formula	symmetry	system	theory	cell volume per atom [Å³ per atom]	lab value
beta-HgS	F-43m	-	MACE-MPA-0 (machine-learned potential)	27.1	volume = 25.05 Å³/atom (diffraction)
β-ZrSi	-	(010) biaxial strain, ε = +2%	PBEsol	17.8	unstrained ZrSi (Cmcm): volume = 17.49 Å³/atom (diffraction)
Mg4CuAg3Al4	P2/m	-	SevenNet-0 (machine-learned potential)	17.9	-
ZrMo3C4	I4/mmm	-	r2SCAN+D3(BJ)-ATM	10.9	-